DFT results

Compound & Space group & System & measured & Theory & Remark & Result \\
\hline
CsOsF6 (cesium hexafluoroosmate(V)) & R-3m, #166 & - & - & r²SCAN+rVV10 & - & magnetic moment 0.38 μB/atom \\
LaNbO4 & P2/c & - & LaNbO4 (monoclinic fergusonite, C2/c): band gap 4.35 eV (powder, UV-vis diffuse reflectance) & r²SCAN+D3(BJ)-ATM & - & calculated VBM–CBM gap 3.88 eV \\
Ta2AsP3 & P1 & - & - & DFT (LDA) & - & calculated VBM–CBM gap 0.00 eV \\
Ag2S3Sc2Se & C2, #5 & +2% biaxial strain in the (001) plane, other dimensions held & - & PBEsol0 & - & calculated smallest direct gap 3.783 eV \\
O18Se5Te3 & R3, #146 & - & - & OFR2 & doubtful: it includes the strain energy of another functional's geometry & mixing enthalpy with respect to R-3 Te4O9 and R-3 Se4O9 42.28 meV/atom \\
CaH2Pd & R-3m, #166 & - & - & PET-OMat-S (machine-learned potential) & without LO-TO splitting & highest-frequency Γ mode without LO–TO splitting 1844 1/cm \\
Hf2InC (hafnium indium carbide) & R3m, #160 & - & Hf2InC (P63/mmc): resistivity 20 μΩ cm (polycrystal, 295 K), resistivity 19 μΩ cm (300 K) & DFT (r2SCAN) & - & ab-plane electron-phonon resistivity at 300 K 8.758 μΩ-cm; ρph(300 K) along c 88.58 μΩ-cm; λep 0.157; electronic mean free path at T = 300 K 19.80 nm \\
Zr3FeO & Pm-3m & on the lattice of Zr3TiO & - & BLYP & - & magnetic moment 0.49 μB/atom \\
rock-salt gallium(II) telluride & Fm-3m, #225 & -2% uniaxial strain along [111] & - & PET-OMat-S (machine-learned potential) & - & lowest optical phonon frequency at Γ (imaginary shown as negative) 72.70 1/cm \\
orthorhombic potassium niobium oxide & - & -0.8% biaxial strain in the (010) plane & KNbO3 (perovskite, Amm2): a = 4.007 Å (on the paper's own axes); unstrained KNbO3 (Amm2): density 4.64 g/cm³ (298 K) & DFT (r2SCAN) & - & a-axis lattice constant 3.934 Å; b-axis length 5.743 Å; unit cell dimension c 5.696 Å; ρ_calc 4.645 g/cm^3; avg. NN distance rNN 2.063 Å; shortest O nearest-neighbour distance 1.874 Å \\
Au3Mo & R-3m, #166 & - & - & hybrid DFT (HSE06) & without LO-TO splitting & highest-frequency Γ mode without LO–TO splitting 197 1/cm \\
F6Li8S & R-3, #148 & - & - & hybrid DFT (HSE06) & - & volume 10.6 Å^3/atom \\
HfIn5 & Cmmm & - & - & PET-MAD-S 1.6 (machine-learned potential) & - & E_f -0.07 eV per atom \\
Ru2CuAl3 & P4/mmm & - & - & DFT (LDA) & - & D(E) averaged from about 0.4 eV below to about 0.4 eV above EF 0.400 states/eV per atom \\
In2Ni3Se2 shandite & - & - & - & SevenNet-0 (machine-learned potential) & without LO-TO splitting & highest-frequency Γ mode without LO–TO splitting 324 1/cm \\
LiZrRuP & F-43m & - & - & PET-OMAD-S (machine-learned potential) & - & volume 13.9 Å^3/atom \\
AgF4Sr & I4/mcm, #140 & on the lattice of CaAgF4 & - & hybrid DFT (HSE06) & - & calculated VBM–CBM gap 0.00 eV \\
AlCuSc2 & Amm2, #38 & - & - & r²SCAN+SOC & - & E_f -0.34 eV per atom \\
AgCu5 & P4/mmm, #123 & at 20 GPa & - & HISS & - & lowest optical phonon frequency at Γ (imaginary shown as negative) 93.57 1/cm \\
Ni2GaAl & P4/mmm & - & - & MS-PBEl & - & volume 11.9 Å^3/atom \\
La2O3Y & P-3m1, #164 & - & - & rSCAN & - & calculated VBM–CBM gap 0.00 eV \\
Ag2Ga3LiO6 & C2/m, #12 & - & - & PBEsol+D3(BJ) & - & volume 11.4 Å^3/atom \\
Hg2MgS3 & Cmc21, #36 & - & - & DFT (r2SCAN) & - & ρ_calc 5.814 g/cm^3; avg. NN distance rNN 2.486 Å; a-axis lattice constant 12.36 Å; b-axis length 7.144 Å; unit cell dimension c 6.747 Å; mean bond length between the S site and its 4 nearest neighbours 2.528 Å \\
K2AuF & R-3m & - & - & vdW-DF2 & - & directionally averaged hole effective mass (harmonic mean) 2.078 m_0; arithmetic mean of the Voigt and Reuss shear moduli 9.00 GPa; Young's modulus (Voigt–Reuss–Hill average) 23.62 GPa; C11 27.55 GPa; C12 14.88 GPa \\
CaNi2Ga & R-3m & - & - & WC & - & calculated VBM–CBM gap 0.00 eV \\
ZrCl4 & I-42m & at 2 GPa & - & DFT (LDA) & without LO-TO splitting & highest-frequency Γ mode without LO–TO splitting 427 1/cm \\
S2Se4W2Zr & P-3m1, #164 & - & - & LDA (VWN) & - & calculated VBM–CBM gap 0.00 eV \\
CrV5 & Cmmm, #65 & - & - & r²SCAN+rVV10 & - & calculated VBM–CBM gap 0.00 eV \\
TiPdAl & P63/mmc & - & - & DFT (PBEsol) & - & ρλ along the c-axis 5.020 10⁻¹⁶ Ω m² \\
Nb7Pt4Ta & I4mm, #107 & - & - & PET-OMat-S (machine-learned potential) & - & bulk modulus B 194 GPa \\
Ag2LaLi4 & I4/mmm, #139 & on the lattice of LaPd4Ag2 & - & vdW-DF-C09 & - & D(E) averaged from about 0.2 eV below to about 0.2 eV above EF 0.582 states/eV per atom \\
cubic zinc sulphide & - & +1% biaxial strain in the (111) plane & - & DFT (LDA) & - & energy difference ΔE with respect to the unstrained lattice 1.942 meV/atom; mean in-plane stress σ∥ (positive = tensile) 1.628 GPa \\